Computed values

Calculations on Fe<sub>2</sub>Ta<sub>4</sub>O<sub>13</sub> [C2/c] with r2SCAN yield a calculated density of 7.41 g cm⁻³ and a cohesive energy (E<sub>coh</sub>) of 6.79 eV atom⁻¹. With r2SCAN+U+rVV10, we obtain for rhombohedral RuSnNi2O6 [R3, no. 146] a calculated density of 6.85 g cm⁻³, an energy above the convex hull of competing phases of 66 meV atom⁻¹ and an electronic density of states at the Fermi level N(E<sub>F</sub>) of 0.18 per eV per atom. Calculations on Mn<sub>4</sub>FeGe [Cmmm] with r2SCAN yield a calculated E<sub>g</sub> of 0.0 eV. Calculations on MnPd<sub>4</sub>B [Cmmm] with r2SCAN yield a compression modulus of 149 GPa. With r2SCAN, we obtain for In<sub>2</sub>NbO<sub>3</sub> [P2<sub>1</sub>] a maximum atomic magnetic moment μ<sub>max</sub> of 0.25 μ_B, a μ<sub>0M</sub> of 0.03 T, a spin polarization ratio at the Fermi energy (absolute value) of 30 % and a FM stabilisation energy against the most favourable competing order of 9 meV per magnetic atom. Calculations on o-trizirconium tetranitride with r2SCAN yield a compression modulus of 206 GPa. In the lab, Zr3N4 (I-43d) shows a bulk modulus of 217 GPa (give or take 20, corrected for porosity, by picosecond laser ultrasonics, on a porous, oxygen-bearing polycrystal). With r2SCAN, we obtain for FeCo3Ni3B3 [P63mc] a calculated density of 8.08 g cm⁻³, an energy above the convex hull of competing phases of 76 meV atom⁻¹, a cohesive energy (E<sub>coh</sub>) of 5.32 eV atom⁻¹ and an electronic density of states at the Fermi level N(E<sub>F</sub>) of 0.46 per eV per atom. Calculations on Zn2ZrS4 [P3m1] with r2SCAN+rVV10 yield an enthalpy of formation of -1.3 eV atom⁻¹. With r2SCAN, we obtain for InHf3N5 [P63/mmc] an average volume per atom of 14 A^3/atom. With r2SCAN, we obtain for Ti2TaN2 [P4/nmm] a calculated density of 8.89 g cm⁻³, an energy above the convex hull of competing phases of 35 meV atom⁻¹, a cohesive energy (E<sub>coh</sub>) of 6.91 eV atom⁻¹ and an electronic density of states at the Fermi level N(E<sub>F</sub>) of 0.42 per eV per atom. Calculations on Na<sub>2</sub>BaIn<sub>4</sub>Bi<sub>2</sub>Sb<sub>2</sub> [R-3m] with r2SCAN+rVV10 yield an enthalpy of formation of -0.4 eV atom⁻¹. Calculations on BiRuTaO<sub>7</sub> [P1] with r2SCAN+rVV10 (remark: the magnetic order is undecided) yield a net magnetic moment μ of 0.0 μB/atom. With r2SCAN, we obtain for MnTh<sub>2</sub>N<sub>4</sub>(114) surface [I4/mmm] a γ<sub>surf</sub> of 1.7 J/m². With r2SCAN, we obtain for Mo<sub>3</sub>Fe<sub>4</sub>Si<sub>4</sub> [Immm] an average volume per atom of 13 A^3/atom. Calculations on YCoGaTe<sub>5</sub> [P1] with r2SCAN+rVV10 yield an average volume per atom of 30 A^3/atom. Calculations on CaPbSnGeTe<sub>4</sub> [Pmmm] (start: r²SCAN) with G0W0's levels and their symmetry (from r2SCAN, with HSE06's spin-orbit coupling) yield an energy margin of the topological classification (G0W0) of 0.17 eV and a signed inversion gap at the G0W0 level (negative when bands are inverted) of -0.17 eV.